Computed values

PBEsol predicts that Cs2HSeI (space group P21/m, no. 11) (remark: doubtful) has a hole eff. mass (directional harmonic avg.) of 1.475 m0.

PBEsol gives SrZn3Ag2 (space group P6/mmm, no. 191) (remark: without LO-TO splitting) a highest optical phonon frequency at Γ of 190 1/cm.

r2SCAN gives Sr2NiI6 (space group C2/m, no. 12) a conduction-band effective mass of 1.70 m0.

evGW0@r2SCAN predicts that AgInP2Se5S (space group P1) has a computed smallest direct gap of 2.177 eV.

r2SCAN gives HfPdGeSi (space group Pmn21, no. 31) a heat of formation of -0.41 eV/atom.

LDA predicts that LaPtGe3 (space group I4mm) (+3% uniaxial strain along [001]) has an average DOS within approximately ±0.2 eV of the Fermi level of 0.274 states/eV per atom.

r2SCAN predicts that Ag2AlBSe4 (space group I-4, no. 82) has a heat of formation of -0.43 eV/atom.

Experimentally, unstrained GaAs (F-43m) has a volume of 22.59 Å³/atom (diffraction). r2SCAN+D3(BJ)-ATM predicts that WZ GaAs ((11-20) in-plane biaxial strain of -1.5%) has a cell volume per atom of 22.0 Å³/atom.

HSE06+D3(BJ) gives Al2HfN2 (space group R-3m) a computed electronic band gap of 0.00 eV.

PET-OMat-S (machine-learned potential) predicts that YSnN2 (space group R-3m, no. 166) has a bulk elastic modulus of 135 GPa.

HSE06 predicts that CaAg2In (space group Fm-3m, no. 225) (pressure: 1.5 GPa) has a cell volume per atom of 21.5 Å³/atom.

PBEsol predicts that SnSi4C5 (space group Imm2) has an isotropic aggregate VP of 9.807 km s⁻¹, a polycrystalline shear wave velocity of 6.075 km s⁻¹ and a Debye temperature (elastic) of 889.1 K.

rVV10 gives Mo3TaSe6Te2 (space group P2/m) an average DOS within approximately ±0.4 eV of the Fermi level of 0.593 states/eV per atom, a VRH shear modulus G of 24.05 GPa, a VRH-averaged elastic modulus E of 60.64 GPa and a Poisson's ratio (Hill) of 0.260.

r2SCAN predicts that BaCu2GeS4 (space group P3121, no. 152) ((0001) in-plane biaxial strain of -0.8%) has a perpendicular strain ε⊥ along the (0001) normal of 0.613 %.

r2SCAN+D3(BJ) gives PtSSe (space group C2/m, no. 12) ((100) biaxial strain, ε∥ = +2.4%, ε⊥ = 0) a computed smallest direct gap of 1.066 eV.

PET-OMAD-S (machine-learned potential) gives VW7 (space group P4/mmm, no. 123) a cell volume per atom of 15.4 Å³/atom.

rVV10 gives NiWTe (space group P3m1, no. 156) (remark: without LO-TO splitting) a highest optical phonon frequency at Γ of 184 1/cm.

PBEsol predicts that CaYIr4 (space group F-43m, no. 216) (remark: doubtful) has a λ of 1.544 and a 300 K electron mean free path of 1.427 nm.

SevenNet-0 (machine-learned potential) gives RbPtO6Cl (space group P312, no. 149) (+1% axial strain in the [0001] direction) an energy difference ΔE with respect to the unstrained lattice of 0.274 meV/atom and a longitudinal stress in uniaxial tension (+) or compression (−) of 0.583 GPa.

r2SCAN gives CdGa4Bi4S (space group R3m, no. 160) an a-axis lattice constant of 4.442 angstrom, a lattice parameter c of 53.98 angstrom, a density of 6.802 g/cm3 and an average nearest-neighbor distance ⟨dNN⟩ of 2.645 angstrom.

r2SCAN predicts that CdZrNi2 (space group P4/mmm) has a heat of formation of -0.21 eV/atom.

r2SCAN predicts that InGa6P7 (space group Imm2, no. 44) ((001) in-plane biaxial strain of +2.4%) has a cell volume per atom of 21.5 Å³/atom.

r2SCAN gives tetragonal SiS2 (space group I-42d, no. 122) a κl,avg (300 K) of 14.61 W/(m·K), a lattice thermal conductivity perpendicular to the c axis at 300 K of 13.09 W/(m·K) and a directionally averaged lattice thermal conductivity at 300 K without isotope scattering of 14.87 W/(m·K).

HSE06 gives Cd3HgSn4S4 (space group Cm) (+2% uniaxial strain along [001], other dimensions held) a computed electronic band gap of 0.00 eV.

PBEsol predicts that Ta4NiCo (space group I422) (remark: without LO-TO splitting) has a highest optical phonon frequency at Γ of 339 1/cm.

r2SCAN gives MgHgZn3S5 (space group R3m, no. 160) (remark: without LO-TO splitting) a highest optical phonon frequency at Γ of 393 1/cm.

PBEsol predicts that NbNi3 (space group Pm-3n) has a minimum optical phonon frequency ω_min at the Γ point (imaginary modes negative) of 80.12 1/cm.

r2SCAN predicts that Cs2SbOCl5 (space group I4mm, no. 107) has a density of 3.519 g/cm3, an average nearest-neighbor distance ⟨dNN⟩ of 2.583 angstrom, an a-axis lattice constant of 7.172 angstrom, a lattice parameter c of 10.65 angstrom and a Sb-site bond distance averaged over the first neighbor shell of 1.836 angstrom.

GLLB-SC predicts that Ga4AsPSb2 (space group I-4, no. 82) (+1% axial strain in the [100] direction) has a computed smallest direct gap of 0.815 eV.

HSE06 predicts that MoNiCu2 (space group P4mm, no. 99) has a computed electronic band gap of 0.00 eV.

LDA+SOC gives ScZnIn (space group F-43m, no. 216) an average DOS within approximately ±0.2 eV of the Fermi level of 0.246 states/eV per atom and an average electron speed at the Fermi level of 3.611 10⁵ m/s.

HISS gives Ba2Cd2Au4LiZn (space group C222, no. 21) (remark: doubtful) an average DOS within approximately ±0.2 eV of the Fermi level of 0.364 states/eV per atom.